We ran TPSSh on the neutral point defect Cs_Rb (next to 4 As, 2 Cs, 4 Cu and 4 Rb) in ordered Cs0.5Rb1.5CuAs (Pm, No. 6) (supercell of 32 atoms) and found that its computed widest gap near the Fermi level is 1.586 eV and its computed gap between filled and empty levels is 1.586 eV. We ran PBE0 on the neutral point defect Ba_i in Ba3VO5 (I4/mcm, No. 140) (supercell of 36 atoms) (remark: doubtful) and found that its computed widest gap near the Fermi level is 2.530 eV and its computed gap between filled and empty levels is 2.530 eV. When RuSe2 (C2/m, No. 12) is calculated with r2SCAN, the computed widest gap near the Fermi level is 0.291 eV and the computed gap between filled and empty levels is 0.291 eV. Measurements on RuSe2 (pyrite, Pa-3) find an optical gap of 1.0 eV (polycrystal). When the neutral point defect Sn_Si (next to 2 Ge and 2 Si) in ordered Si0.5Ge0.25Sn0.25 (I2_12_12_1, No. 24) (supercell of 32 atoms) is calculated with HSE06, the computed widest gap near the Fermi level is 0.790 eV and the computed gap between filled and empty levels is 0.790 eV. We ran LDA on the neutral point defect Ga_i in NbGaF6 (P312, No. 149) (supercell of 24 atoms) and found that its computed widest gap near the Fermi level is 2.611 eV and its computed gap between filled and empty levels is 0.000 eV. We ran HSE06+D3(BJ) on ZrSHCl (R3m) and found that its computed widest gap near the Fermi level is 3.015 eV and its computed gap between filled and empty levels is 3.015 eV. When the neutral point defect V_Al (site 2 of 4) in ordered Sc0.375In0.125Al0.5N (Cm, No. 8) (supercell of 32 atoms) is calculated with DD-r2SCANH (remark: doubtful: the moment doesn't fit the electron count, so bands are partly filled on this k-mesh), the computed widest gap near the Fermi level is 0.957 eV, the computed gap between filled and empty levels is 0.000 eV, the net spin moment of the cell is 1.5 μB and the largest spin moment on one atom is 0.535 μB. We ran HSE06 on the point defect Si_As (site 1 of 2) in InGa5P3As3 (Pmm2, No. 25) (on 1 of 6 sublattice sites) and found that its computed widest gap near the Fermi level is 1.181 eV and its computed gap between filled and empty levels is 0.000 eV. We ran HSE06 on K4H3Cl (Cmmm) and found that its computed widest gap near the Fermi level is 4.719 eV and its computed gap between filled and empty levels is 4.719 eV. We ran HSE06 on N substituting for O (site 1 of 3) in Y3O4Cl (Cmcm) (1 in 16) and found that its computed widest gap near the Fermi level is 2.710 eV, its computed gap between filled and empty levels is 2.710 eV, its net spin moment of the cell is 1 μB and its largest spin moment on one atom is 0.733 μB. When the neutral point defect Al_V in AlVO4 (Pnc2, No. 30) (supercell of 24 atoms) is calculated with HSE06, the computed widest gap near the Fermi level is 1.508 eV, the computed gap between filled and empty levels is 1.508 eV, the net spin moment of the cell is 2 μB and the largest spin moment on one atom is 0.640 μB. When Pb7S3Se3Te (Cm, No. 8) is calculated with HSE06, the computed widest gap near the Fermi level is 0.806 eV and the computed gap between filled and empty levels is 0.806 eV. When a neutral Sb vacancy in In2AsSb (Pmc21) (32-atom cell) is calculated with HSE06 (remark: doubtful: the moment doesn't fit the electron count, so bands are partly filled on this k-mesh), the computed widest gap near the Fermi level is 0.434 eV, the computed gap between filled and empty levels is 0.000 eV, the net spin moment of the cell is 0.750 μB and the largest spin moment on one atom is 0.136 μB. As measured, InAs0.50Sb0.50 (alloy, zinc blende, F-43m) has a band gap of 0.11 eV (film, 5 K, magneto-infrared transmission). When Ba2HgS3 (Pnma, No. 62) is calculated with DD-r2SCANH, the computed widest gap near the Fermi level is 2.830 eV and the computed gap between filled and empty levels is 2.830 eV. When the point defect Ni_Cu in CuBC4N4 (P-43m, No. 215) (on 1 of 4 sublattice sites) is calculated with r2SCAN, the computed widest gap near the Fermi level is 2.399 eV and the computed gap between filled and empty levels is 0.000 eV. When the point defect Sr_Ba in LiBaAs (P-6m2, No. 187) (on 1 of 8 sublattice sites) is calculated with evGW@r2SCAN, the computed widest gap near the Fermi level is 1.383 eV and the computed gap between filled and empty levels is 1.383 eV.